DFT results

ilmenite-type lithium metaniobate (R-3, No. 148) by HSE06@PBE → theoretical band gap 5.84 eV; vs experiment: LiNbO3 (R3c): band gap = 4.0 eV (approximate value)
monoclinic InGaO3 (C2/m) by LDA → theoretical band gap 1.48 eV; vs experiment: band gap = 3.3 eV (β-Ga2O3 type, approximate)
Ga3As2P (I-4m2) by PBE0 → theoretical band gap 2.08 eV
SiGe (Imm2, No. 44), +1% biaxial strain parallel to (010) by r2SCAN → theoretical band gap 0.59 eV; vs experiment: Si0.5Ge0.5 (alloy, amorphous): optical gap = 1.43 eV (film, hydrogenated a-Si,Ge:H, about 50 at.% Ge, magnetron sputtered, Tauc plot)
Sc3BN4 (P3m1, No. 156) by PBE → theoretical band gap 1.77 eV
Zn2STe (P3m1, No. 156), external pressure of 1 GPa by HSE06@PBE → theoretical band gap 1.04 eV; vs experiment: ZnS0.5Te0.5 (alloy) at ambient pressure: band gap = 2.36 eV
MgCdHg2S4 (Pmm2, No. 25), using the MgCdHg2Se4 cell parameters by PBEsol → theoretical band gap 0.50 eV
PbZrO3 (I4/m) by WC → theoretical band gap 2.21 eV
rock-salt LiCl (Fm-3m) by LDA → theoretical band gap 6.73 eV; vs experiment: band gap = 9.5 eV (approximate, exciton absorption not clearly separated, optical absorption)
TiSiC2 (P3m1) by HSE06 → theoretical band gap 1.91 eV
Ni3Sn2Sb2 (C2/m, No. 12), under uniaxial strain of +3% in the [001] direction, other dimensions fixed by LDA → theoretical band gap 0.00 eV
LuHgAlC2 (P-4m2, No. 115) by HSE06@PBE → theoretical band gap 0.74 eV
cubic strontium tin oxide by SCAN → theoretical band gap 2.09 eV; vs experiment: SrSnO3 (perovskite, Pnma): optical gap = 4.06 eV
LaLuO3 (lanthanum lutetium oxide) (P3m1, No. 156) by HSE06@PBE (remark: doubtful: the k-points may have missed a band edge, or a crossing of bands) → theoretical band gap 6.04 eV; vs experiment: LaLuO3 (Pnma): optical gap = 5.6 eV (at an unstated temperature, on a single crystal)
thortveitite (Sc2Si2O7) (C2/m), +3% biaxial strain in the (001) plane by GW (G0W0 from PBE) → theoretical band gap 6.90 eV
HfTiNbVN4 (P2/m, No. 10) by r2SCAN (remark: doubtful) → theoretical band gap 0.00 eV
AlIn3P4 (P-43m), +2% uniaxial strain along [110], other dimensions held by HSE06@PBE → theoretical band gap 1.79 eV; vs experiment: AlIn3P4 (alloy, P63mc): band gap = 2.05 eV (nanostructure, 300 K, cathodoluminescence)
La2CrNiO6 (Fm-3m, No. 225) by r2SCAN+rVV10 → theoretical band gap 0.00 eV
HfZrNb2O8 (Pm, No. 6), under uniaxial strain of +1.5% in the [001] direction, other dimensions fixed by PBE → theoretical band gap 0.00 eV
Nb2CSn MAX phase by SCAN → theoretical band gap 0.00 eV; vs experiment: band gap = 0 eV (a metal, no gap)
Rb3Au3Sb2 (R-3m, No. 166) by HSE06@PBE → theoretical band gap 1.67 eV
In2GaSe4 (P3m1), on the lattice of In2GaS4 by PBE+D3(BJ) → theoretical band gap 0.00 eV
NbWAl10 (R-3), +1% uniaxial strain along [0001] by PBEsol → theoretical band gap 0.00 eV
In4GaSb5 (Imm2, No. 44), [010]–[100] shear strain: +2.4% by PBEsol → theoretical band gap 0.00 eV; vs experiment: unstrained Ga0.2In0.8Sb (alloy, F-43m): band gap = 0.23 eV (polycrystal, 300 K, electrical and optical)